First-principles data

According to DFT (PBEsol), hexagonal In₂Zn₂O₅ [P6₃/mmc] has a volume of 12.9 Å³ per atom. According to DFT (r2SCAN), tetragonal GaCd₂CuS₄ [I4̄2m] (-3.6% biaxial strain in the (100) plane) has an energy relative to the unstrained cell of 13.09 meV/atom and a mean in-plane stress, positive in tension of -2.748 GPa. At the HSE06@PBE level, MgAl2SnO6 [R32] (at 8 GPa) shows a calculated band gap of 3.43 eV. According to DFT (PBEsol), orthorhombic Al₂GaBN₄ [Fmm2] (remark: doubtful: it includes the strain energy of another functional's geometry) has a formation energy of -0.98 eV per atom. According to DFT (PBE), PbSnHf2O6 [P4/mmm] (remark: doubtful) has a hole mass (harmonic mean over directions) of 0.458 m_e. At the WC level, orthorhombic RhPtCoFe [Pmmm] (on the lattice of FeCoPtNi) shows a density of states within about 0.2 eV of the Fermi level of 1.126 states/eV per atom, a mean Fermi velocity of 3.080 10⁵ m/s, a spin polarisation near the Fermi level of 19.36 % and a largest spin moment on one atom of 2.697 μB. According to TPSS, tetragonal GeSi₅ [I4̄m2] (at 1 GPa) has a calculated smallest direct gap of 0.644 eV. At the PBE+D3(BJ) level, hexagonal Mo₃WS₈ [P6̄m2] (-1.5% uniaxial strain along [11-20]) shows a lattice constant a of 3.145 Å, a lattice constant c of 24.21 Å, a density of 5.884 g/cm³, a mean distance to the nearest neighbour of 2.394 Å, a shortest distance from Mo to its first shell of neighbours of 2.392 Å and a longest distance from Mo to its first shell of neighbours of 2.404 Å. According to DFT (r2SCAN), WSSe [R3m] has a calculated smallest direct gap of 1.912 eV. In the lab, WSSe (alloy, P63/mmc) shows an optical gap of 1.77 eV (1 layer, micro-photoluminescence peak). According to DFT (PBEsol), orthorhombic AlCo₂Ir [Immm] (-1.5% uniaxial strain along [100], other dimensions held) has a mean Fermi velocity of 2.315 10⁵ m/s, a spin polarisation near the Fermi level of -49.57 %, a largest spin moment on one atom of 1.506 μB, an energy relative to the unstrained cell of 2.936 meV/atom and a uniaxial stress, positive in tension of -5.355 GPa. At the WC level, tetragonal Ti₁₁MgSi₈ [P4/m] (+1.6% biaxial strain in the (001) plane, other dimensions held) shows a calculated band gap of 0.00 eV. According to DFT (LDA), full-Heusler NaLi₂Sb [Fm3̄m] has a lowest optical phonon at the zone centre (negative if imaginary) of 145.7 cm⁻¹. At the DFT (PBEsol) level, cubic double perovskite strontium zinc tungstate (at 2 GPa) shows a calculated smallest direct gap of 3.061 eV. At the DFT (r2SCAN) level, tetragonal Pb₂ZrTiO₆ (lead zirconate titanate 50/50) [P4mm] (+1.2% biaxial strain in the (001) plane) shows a hole mass (harmonic mean over directions) of 0.574 m_e. At the DFT (PBEsol) level, rhombohedral Ni₂Co₂RuSi₁₀ [R3̄m] (+2% biaxial strain in the (0001) plane, other dimensions held) shows a density of states within about 0.4 eV of the Fermi level of 0.294 states/eV per atom, an energy relative to the unstrained cell of 12.79 meV/atom and a mean in-plane stress, positive in tension of 7.465 GPa. At the EAM (force field) level, L10 titanium monoaluminide (at 9 GPa) shows a volume of 15.8 Å³ per atom.